Formula, Space group, System, experiment, Theory, Maximum spin magnetic moment on a single atom [μB]
NiGaBO4, Pnma, -, -, PBE+U, 1.800
Rb₂V₄O₇, #162, -, -, r²SCAN, 1.950
CaFeV₃O₁₀, #2, -, -, PBE+U, 4.210
ErAuH₂F₂, #160, -, -, PBE+D3(BJ), 2.733
ScBiMn₂O₆, #146, -, -, RPBE, 3.895
ilmenite-type MnGeO₃, -, -3.6% uniaxial strain along [0001], "MnGeO3 (R-3): ordered moment 4.6 μB (for Mn, at 4.2 K, by neutron diffraction, on a powder)", revTPSS, 4.385
Mo4AlS8, F-43m, -, -, HSE06, 0.239
CuZn₅O₆, #156, +2.25% shear strain between [11-20] and [0001], -, WC, 0.001
Ce₂YScO₆, #156, at 8 GPa, -, GGA-PBEsol, 0.870
TlCuMnO₂, #62, -, -, r²SCAN, 4.120
rhombohedral Cr₂Se₃, -, -1.2% biaxial strain in the (0001) plane, "unstrained Cr2Se3 (R-3): ordered moment 2.6 μB (for Cr, 6.5 K, quoted from the magnetic structure study of Adachi et al.)", r²SCAN, 3.246
NaTlCrO₃, #33, -, -, r²SCAN, 1.950